With hybrid DFT (HSE06), we obtain for CdI2-type MnI2 (under 2 GPa pressure) (remark: not the ground state) a computed bandgap of 2.85 eV. When MnI2 (P-3m1) is measured, the band gap is 4.4 eV (film, 1 layer, scanning tunnelling microscopy and spectroscopy).

With WC, we obtain for Sc2O2Se (space group I4/mmm) a computed bandgap of 1.20 eV.

With HSE06@PBE, we obtain for NaBiO3 (space group R3c) (initialized in the R3c phase) a computed bandgap of 1.41 eV. In the lab, NaBiO3 (R-3) shows a band gap of 2.6 eV.

Calculations on GeSiO4 (space group Cmmm) (-1.6% [100] uniaxial strain) with DFT-PBE yield a computed bandgap of 3.18 eV.

Calculations on WMo3S4Te4 (space group P3m1) (-1.5% [11-20] uniaxial strain) with rev-vdW-DF2 yield a computed bandgap of 0.00 eV.

Calculations on GeHfO3 (space group Amm2) with HSE06@PBE yield a computed bandgap of 3.55 eV.

With r2SCAN+SOC, we obtain for a sheet of CdGeBr6 a computed bandgap of 1.84 eV.

Calculations on zinc-blende ZnS with PBE0@PBE yield a computed bandgap of 4.16 eV. In the lab, it shows a band gap of 3.7 eV (zincblende, 300 K).